Simulation summary

Zr2WSi6 in C222, #21 was studied in vdW-DF2, where its D(E) averaged from about 0.2 eV below to about 0.2 eV above EF equals 0.254 states/eV per atom.

BaPt3Si2 in P6/mmm, #191 (on the lattice of BaPt3Ge2) was studied in HSEsol (remark: doubtful), where its D(E) averaged from about 0.2 eV below to about 0.2 eV above EF equals 0.547 states/eV per atom.

Within DFT (LDA), inverse Heusler Ti2CoAl is found to have a D(E) averaged from about 0.2 eV below to about 0.2 eV above EF of 1.123 states/eV per atom, a mean Fermi velocity ⟨vF⟩ of 1.435 10⁵ m/s, a spin polarization near EF of 83.32 % and a largest local spin magnetic moment μ_spin of 1.108 μB.

Within GFN1-xTB (tight binding), 3R-niobium disulfide in R3m, #160 (+1% biaxial strain in the (0001) plane) (remark: doubtful: it relaxed to a cell whose proportions differ from the given one's by over 8%) is found to have a D(E) averaged from about 0.2 eV below to about 0.2 eV above EF of 1.465 states/eV per atom, a mean Fermi velocity ⟨vF⟩ of 1.112 10⁵ m/s, a strain energy of 1.880 meV atom⁻¹ and an avg. in-plane stress (+ = tension) of 1.355 GPa.

CdCo3O4 in P-4m2, #115 was studied in PBEsol+SOC (remark: not the ground state), where its D(E) averaged from about 0.2 eV below to about 0.2 eV above EF equals 0.977 states/eV per atom, its largest local spin magnetic moment μ_spin equals 2.510 μB and its magnitude of the largest atomic orbital magnetic moment equals 0.144 μB.

Sr2Zn2In2Al3Ga in C2, #5 was studied in DFT-PBEsol, where its D(E) averaged from about 0.2 eV below to about 0.2 eV above EF equals 0.302 states/eV per atom, its G_VRH equals 31.83 GPa, its VRH Young's modulus equals 79.75 GPa, its ν_VRH equals 0.253, its polycrystalline P-wave velocity equals 4.312 km s⁻¹ and its polycrystalline transverse sound velocity equals 2.480 km s⁻¹.

Within TPSS, Zr2Ru in P-3m1 (on the lattice of Ta2Ru) is found to have a D(E) averaged from about 0.2 eV below to about 0.2 eV above EF of 1.075 states/eV per atom.

ordered ScTe0.5S0.5 in R-3m, #166 (on the lattice of Y2TeS) was studied in optB88-vdW, where its D(E) averaged from about 0.2 eV below to about 0.2 eV above EF equals 0.586 states/eV per atom and its mean Fermi velocity ⟨vF⟩ equals 2.231 10⁵ m/s.

Within DFT-PBEsol, Ti3Pb in P6_3/mmc, #194 is found to have a D(E) averaged from about 0.2 eV below to about 0.2 eV above EF of 1.169 states/eV per atom.

LaCo2In2B in P4/mmm, #123 was studied in optB88-vdW, where its D(E) averaged from about 0.2 eV below to about 0.2 eV above EF equals 0.628 states/eV per atom, its spin polarization near EF equals 18.65 % and its largest local spin magnetic moment μ_spin equals 0.642 μB.

Within DFT-PBEsol, Pb2HgSnTe4 in P4mm is found to have a D(E) averaged from about 0.2 eV below to about 0.2 eV above EF of 0.313 states/eV per atom.

Within DFT-HSE06, IrCo7 in Fm-3m, #225 is found to have a D(E) averaged from about 0.2 eV below to about 0.2 eV above EF of 0.213 states/eV per atom, a spin polarization near EF of -37.25 %, a G_VRH of 96.33 GPa, a VRH Young's modulus of 242.3 GPa, an elastic stiffness constant C11 of 234.2 GPa and an elastic stiffness constant C12 of 132.7 GPa.

Within DFT (LDA), CaGeN in P4/nmm, #129 (+3% uniaxial strain along [001]) is found to have a D(E) averaged from about 0.2 eV below to about 0.2 eV above EF of 0.181 states/eV per atom.

CaAuSb in P6_3mc, #186 (+1.2% uniaxial strain along [1-100]) was studied in optB86b-vdW, where its D(E) averaged from about 0.2 eV below to about 0.2 eV above EF equals 0.074 states/eV per atom.

ordered Zr0.5Ti0.5As in P6_3mc, #186 was studied in DFT-PBEsol, where its D(E) averaged from about 0.2 eV below to about 0.2 eV above EF equals 0.370 states/eV per atom, its G_VRH equals 73.82 GPa, its VRH Young's modulus equals 186.1 GPa, its elastic stiffness constant C11 equals 190.6 GPa, its elastic stiffness constant C12 equals 87.36 GPa and its elastic stiffness constant C13 equals 99.39 GPa.

SrYPtGa in Amm2, #38 was studied in DFT-PBEsol, where its D(E) averaged from about 0.2 eV below to about 0.2 eV above EF equals 0.705 states/eV per atom, its mean Fermi velocity ⟨vF⟩ equals 3.241 10⁵ m/s, its G_VRH equals 21.51 GPa, its VRH Young's modulus equals 56.94 GPa, its direction-averaged Drude plasma frequency equals 3.044 eV and its direction-averaged resistivity scaling figure of merit (ρ0λ) equals 21.33 10⁻¹⁶ Ω m².

Ba2LaZrO6 in C2/m, #12 (-1.6% uniaxial strain along [010]) was studied in optB86b-vdW, where its D(E) averaged from about 0.2 eV below to about 0.2 eV above EF equals 1.053 states/eV per atom.

Within DFT-PBEsol, MgRhPdZn in F-43m is found to have a D(E) averaged from about 0.2 eV below to about 0.2 eV above EF of 0.304 states/eV per atom, a mean Fermi velocity ⟨vF⟩ of 6.652 10⁵ m/s, a G_VRH of 68.55 GPa, a VRH Young's modulus of 178.4 GPa, an elastic stiffness constant C11 of 210.0 GPa and an elastic stiffness constant C12 of 119.2 GPa.

LaAuZn2Ge in I4mm, #107 was studied in HISS, where its D(E) averaged from about 0.2 eV below to about 0.2 eV above EF equals 0.339 states/eV per atom.

palladium (Pd) (-0.8% uniaxial strain along [111]) was studied in r²SCAN-L, where its D(E) averaged from about 0.2 eV below to about 0.2 eV above EF equals 2.293 states/eV per atom, its mean Fermi velocity ⟨vF⟩ equals 2.754 10⁵ m/s, its direction-averaged Drude plasma frequency equals 7.029 eV, its ħω_p,ab equals 6.952 eV, its c-axis unscreened plasma energy equals 7.180 eV and its direction-averaged resistivity scaling figure of merit (ρ0λ) equals 4.533 10⁻¹⁶ Ω m². Experimentally, unstrained Pd (Fm-3m) has a plasma energy of 5.5 eV, a plasma energy of 6.5 eV (crystalline, Drude fit) and a plasma energy of 5.46 eV (Drude fit by eye to infrared optical constants).

eta-AuSn4 in Ccce was studied in HISS+SOC, where its D(E) averaged from about 0.2 eV below to about 0.2 eV above EF equals 0.366 states/eV per atom.

IrPt2Ni in Pmmm, #47 was studied in DFT (LDA), where its D(E) averaged from about 0.2 eV below to about 0.2 eV above EF equals 1.628 states/eV per atom, its mean Fermi velocity ⟨vF⟩ equals 2.483 10⁵ m/s and its largest local spin magnetic moment μ_spin equals 0.000 μB.

Ti3In in P4/mmm was studied in DFT-PBEsol, where its D(E) averaged from about 0.2 eV below to about 0.2 eV above EF equals 0.990 states/eV per atom, its mean Fermi velocity ⟨vF⟩ equals 2.641 10⁵ m/s, its direction-averaged Drude plasma frequency equals 3.847 eV, its ħω_p,ab equals 4.029 eV, its c-axis unscreened plasma energy equals 3.454 eV and its direction-averaged resistivity scaling figure of merit (ρ0λ) equals 12.05 10⁻¹⁶ Ω m².

hexagonal Sc3In in P6_3/mmc, #194 was studied in r²SCAN+SOC, where its D(E) averaged from about 0.2 eV below to about 0.2 eV above EF equals 1.782 states/eV per atom.

Co2IrAl3 in P4/mmm, #123 was studied in DFT-r2SCAN, where its D(E) averaged from about 0.2 eV below to about 0.2 eV above EF equals 0.273 states/eV per atom, its spin polarization near EF equals 41.53 % and its largest local spin magnetic moment μ_spin equals 0.454 μB.

Ta4WV in P4/mmm was studied in r²SCAN+rVV10, where its D(E) averaged from about 0.2 eV below to about 0.2 eV above EF equals 1.158 states/eV per atom.

Within vdW-DF3-opt1, HfNbRu2N4 in P3m1 is found to have a D(E) averaged from about 0.2 eV below to about 0.2 eV above EF of 0.441 states/eV per atom.

Within rMS-RPBEl, Ta3In in P4/mmm, #123 is found to have a D(E) averaged from about 0.2 eV below to about 0.2 eV above EF of 0.542 states/eV per atom and a mean Fermi velocity ⟨vF⟩ of 3.811 10⁵ m/s.

Ti2S in P6_3/mmc, #194 was studied in mBEEF, where its D(E) averaged from about 0.2 eV below to about 0.2 eV above EF equals 0.683 states/eV per atom.

α-cobalt in P6_3/mmc, #194 (+1.5% shear strain between [1-100] and [0001]) was studied in DFT-PBEsol, where its D(E) averaged from about 0.2 eV below to about 0.2 eV above EF equals 0.847 states/eV per atom, its mean Fermi velocity ⟨vF⟩ equals 3.463 10⁵ m/s, its spin polarization near EF equals -61.92 %, its largest local spin magnetic moment μ_spin equals 1.632 μB, its strain energy equals 0.850 meV atom⁻¹ and its σ_shear equals 1.714 GPa. As measured, unstrained Co (P63/mmc) has an ordered moment of 1.72 μB (for Co, 0 K, neutron diffraction).

Within DFT-HSE06, CaAuAg in Imma is found to have a D(E) averaged from about 0.2 eV below to about 0.2 eV above EF of 0.468 states/eV per atom.

TaSi4C5 in P3m1, #156 was studied in DFT-HSE06, where its D(E) averaged from about 0.2 eV below to about 0.2 eV above EF equals 0.194 states/eV per atom.